{"formula": "Hg1 Mg1 Se1 Te1", "sg": "R3m", "xc": "optB86b-vdW", "remark": "doubtful: it includes the strain energy of another functional's geometry", "energy of formation [eV per atom]": -0.54}
{"formula": "HfSeTe", "case": "sheet, +2% biaxial strain in its plane", "xc": "DFT (r2SCAN)", "energy relative to the unstrained cell [meV/atom]": 7.323, "mean in-plane stress, positive in tension [N/m]": 1.469}
{"formula": "La1 O1 S1", "sg": "Cmce", "case": "-0.75% biaxial strain parallel to (001)", "xc": "DFT (PBEsol)", "energy relative to the unstrained cell [meV/atom]": 1.147, "mean in-plane stress, positive in tension [GPa]": -1.288}
{"formula": "Al2 Ba1 O6 Sn1", "sg": "P4/mmm", "xc": "DFT (PBE)", "density [g/cm³]": 6.058, "mean distance to the nearest neighbour [Å]": 2.035, "lattice constant a [Å]": 3.855, "lattice constant c [Å]": 7.487, "mean distance from the Sn site to its 12 nearest neighbours [Å]": 2.596}
{"formula": "Ca4 Gd1 Ge2 Si1", "sg": "I4/mcm", "xc": "PBE+U", "lattice constant a [Å]": 7.685, "lattice constant c [Å]": 14.66}
{"formula": "Ni2 P2 Y1", "sg": "I4/mmm", "xc": "DFT (PBE)", "volume [Å³ per atom]": 14.2}
{"formula": "Mg1 O3 Si1", "sg": "Cm", "xc": "MACE-MPA-0 (machine-learned potential)", "shear modulus (Hill average) [GPa]": 33.69, "Young's modulus (Hill average) [GPa]": 88.76, "Poisson's ratio (Hill average)": 0.317, "longitudinal speed of sound in a polycrystal [km/s]": 6.419, "transverse speed of sound in a polycrystal [km/s]": 3.321, "elastic Debye temperature [K]": 499.0, "measured": "Mg1 O3 Si1 (Pbca): Debye temperature 732 K (single crystal, from elastic constants, mean sound speed from measured single-crystal elastic constants); Mg1 O3 Si1 (orthorhombic perovskite, Pnma): shear modulus 184 GPa; Mg1 O3 Si1 (orthorhombic): Poisson's ratio 0.216 (single crystal, 298 K, Hill average from single-crystal elastic constants, Brillouin scattering); Mg1 O3 Si1 (perovskite, Pnma): longitudinal speed of sound 10.94 km/s (298 K, isotropic average), transverse speed of sound 6.53 km/s (298 K); Mg1 O3 Si1 (phase not stated): Young's modulus 90 GPa (ceramic)"}
{"formula": "S5 Se3 Sn4", "sg": "Cm", "case": "-0.5% biaxial strain parallel to (001)", "xc": "PBE0@PBE", "calculated band gap [eV]": 1.88, "measured": "unstrained SnS1.25Se0.75 (alloy, P-3m1): optical gap 1.71 eV (300 K, piezoreflectance)"}
{"formula": "Bi2 Sc2 Se3 Te3", "sg": "Cm", "case": "under an applied pressure of 3 GPa", "xc": "PBE+D3(BJ)", "volume [Å³ per atom]": 25.2}
{"formula": "Cl1 O4 Rb1", "sg": "Cmcm", "xc": "MACE-MPA-0 (machine-learned potential)", "lowest optical phonon at the zone centre (negative if imaginary) [cm⁻¹]": -31.00}
{"formula": "Mo1 Si6 W2", "sg": "C222", "case": "+4.5% uniaxial deformation along [100], cell otherwise fixed", "xc": "MACE-MPA-0 (machine-learned potential)", "energy relative to the unstrained cell [meV/atom]": 38.54, "uniaxial stress, positive in tension [GPa]": 18.52}
{"formula": "Al1 B3 N4", "sg": "P-6m2", "xc": "PBE+D3(BJ)", "volume [Å³ per atom]": 10.3}
{"formula": "Al2 As3 Ga4 P3", "sg": "Cm", "case": "+2% strain applied along the [010] axis", "xc": "PET-OMat-S (machine-learned potential)", "volume [Å³ per atom]": 22.5}
{"formula": "Ca2 Ge2 O8 V1", "sg": "P4bm", "xc": "PBE+U", "volume [Å³ per atom]": 14.7}
{"formula": "In5AlSb4As2", "sg": "Cm", "xc": "PET-OMAD-S (machine-learned potential)", "bulk modulus [GPa]": 45}
{"formula": "Co", "sg": "Im-3m", "xc": "DFT-LDA", "density of states within about 0.2 eV of the Fermi level [states/eV per atom]": 1.564, "mean Fermi velocity [10⁵ m/s]": 2.918, "largest spin moment on one atom [μB]": 1.603, "energy relative to the hcp structure [meV/atom]": 144.8, "measured": "Co (Im-3m): ordered moment 1.7 μB (film, for Co)"}